Simulation summary

GGA-PBEsol predicts that AgZnSbO4 [I-4] has a formation energy from the elements of -1.00 eV/atom.
r²SCAN gives YScNi2Al4 [Amm2] a ρ(300 K) of 21.1 μΩ·cm.
SevenNet-l3i5 (machine-learned potential) gives CuCd2GaSe4 [I-4] (-1.2% biaxial strain in the (110) plane) an energy relative to the unstrained structure of 1.867 meV per atom and an average in-plane normal stress (+ tensile, − compressive) of -0.955 GPa.
r²SCAN gives Ca3MgF8 [Immm] a density ρ of 2.830 g/cc, an average nearest-neighbour interatomic distance of 2.099 Å, a unit cell dimension a of 6.858 Å, a b-axis length of 7.118 Å, a lattice constant c of 7.128 Å and a ⟨d⟩ from the Ca site to its 6 NNs of 2.250 Å.
HSE06+D3 gives Cl [P21/c] (at 3 GPa) (remark: without LO-TO splitting) a maximum zone-center phonon frequency (no LO-TO splitting) of 544 cm⁻¹. When Cl (Cmce) at ambient pressure is measured, the highest zone-centre phonon is 540 cm⁻¹ (15 K, Raman spectroscopy).
SevenNet-0 (machine-learned potential) gives TiZnNi6 [Cmmm] a bulk modulus B0 of 200 GPa.
WC predicts that C16 Al2Cu has a density of states within about 0.4 eV of the Fermi energy of 0.342 states/eV per atom.
MACE-MPA-0 (machine-learned potential) predicts that NaBaSrO6I [R3] has a modulus of rigidity (Hill average) of 18.82 GPa, a Young's modulus E in the Hill approximation of 48.37 GPa, an elastic stiffness constant C11 of 56.25 GPa, an elastic stiffness constant C12 of 13.12 GPa, an elastic stiffness constant C13 of 34.12 GPa and an elastic stiffness constant C33 of 88.63 GPa.
r²SCAN gives ScP [P63/mmc] a formation energy from the elements of -1.66 eV/atom. In the lab, ScP (Fm-3m) shows a formation enthalpy of -343 kJ/mol, or -1.78 eV/atom (298 K, Knudsen effusion at 1767-2209 K).
r²SCAN predicts that Ga3BN3As [P3m1] has a density ρ of 5.414 g/cc, an average nearest-neighbour interatomic distance of 1.887 Å, a unit cell dimension a of 2.955 Å, a lattice constant c of 13.66 Å and a ⟨d⟩ from the B site to its 3 NNs of 1.773 Å.
HSE predicts that Ag2AlGaSe2Te2 [C2] (remark: without LO-TO splitting) has a maximum zone-center phonon frequency (no LO-TO splitting) of 342 cm⁻¹.
GGA-PBEsol gives NiZn5 [R32] (remark: without LO-TO splitting) a maximum zone-center phonon frequency (no LO-TO splitting) of 240 cm⁻¹.
r²SCAN+SOC predicts that BaMg2InGa [Fmm2] has a mean atomic volume of 27.8 Å3/atom.
GGA-PBEsol gives TiWCoCu [Pmmm] (-1% strain applied along the [001] axis) (remark: without LO-TO splitting) a maximum zone-center phonon frequency (no LO-TO splitting) of 336 cm⁻¹.
HSE predicts that AuPdSn [F-43m] has a density of states within about 0.2 eV of the Fermi energy of 0.374 states/eV per atom and an average electron speed at the Fermi level of 11.76 10⁵ m/s.
revPBE0 predicts that RbYSSe [R3m] has a calculated min. direct gap of 4.542 eV.
r²SCAN gives Sr3TaN3 [Cmcm] a conduction-band effective mass of 0.78 m_0.
PET-OMat-S (machine-learned potential) predicts that SrRhZn [P-6m2] (remark: without LO-TO splitting) has a maximum zone-center phonon frequency (no LO-TO splitting) of 222 cm⁻¹.
rVV10 gives Al2S3 (aluminum sulfide) [C2/m] (with the lattice vectors of Ga2S3) (remark: without LO-TO splitting) a maximum zone-center phonon frequency (no LO-TO splitting) of 513 cm⁻¹.
HSEsol predicts that ZnYSn2 [P4/mmm] (with the lattice vectors of MgYSn2) has a calculated bandgap energy of 0.00 eV.
HSE06+D3(BJ) predicts that NbSnS2Se2 [P-6m2] (remark: without LO-TO splitting) has a maximum zone-center phonon frequency (no LO-TO splitting) of 384 cm⁻¹.
PET-MAD-S 1.6 (machine-learned potential) gives BeMgSnSiP4 [I-4] a mean atomic volume of 20.6 Å3/atom.
GGA-PBEsol gives Nb4CN3 [P-3m1] a ρ(300 K) of 20.8 μΩ·cm.
revPBE0 gives TlZnRhI6 [P312] an elastic stiffness constant C33 of 13.26 GPa, an elastic stiffness constant C44 of 4.13 GPa, a Hill-averaged Poisson ratio of 0.300, a longitudinal sound speed in the polycrystalline material of 2.033 km/s, a transverse elastic wave velocity in the polycrystal of 1.085 km/s and a θD from the mean sound velocity of 105.2 K.
r²SCAN predicts that alpha-SrSiO3 [C2/c] (-1.6% biaxial strain in the (100) plane) has a lowest Γ-point phonon frequency excluding acoustic modes (imaginary reported as negative) of 91.54 cm⁻¹.
PET-OMAD-S (machine-learned potential) predicts that Au3Ge [Pm-3m] has a mean atomic volume of 17.3 Å3/atom.
SG4 gives Mg5PdZn [P4/mmm] (remark: without LO-TO splitting) a maximum zone-center phonon frequency (no LO-TO splitting) of 294 cm⁻¹.
LAK gives rocksalt titanium nitride (-1% isotropic strain within the (111) plane) a mean atomic volume of 9.7 Å3/atom. When unstrained TiN (Fm-3m) is measured, the volume is 9.51 Å³/atom (diffraction).
MACE-MPA-0 (machine-learned potential) predicts that YIr2B2 [Fddd] (remark: doubtful: it relaxed to a cell whose proportions differ from the given one's by over 8%) has a mean atomic volume of 14.8 Å3/atom. Experimentally, it has a volume of 14.40 Å³/atom (diffraction).
r²SCAN predicts that La3Y2LuSb3P3 [Cm] (remark: without LO-TO splitting) has a maximum zone-center phonon frequency (no LO-TO splitting) of 244 cm⁻¹.
PET-OMAD-S (machine-learned potential) gives TiPd2 [I4/mmm] (+3% strain applied along the [100] axis) (remark: without LO-TO splitting) a maximum zone-center phonon frequency (no LO-TO splitting) of 210 cm⁻¹.
r²SCAN gives Ga2Al5As2Sb5 [R3m] (+1.2% strain applied along the [0001] axis) a calculated min. direct gap of 0.686 eV.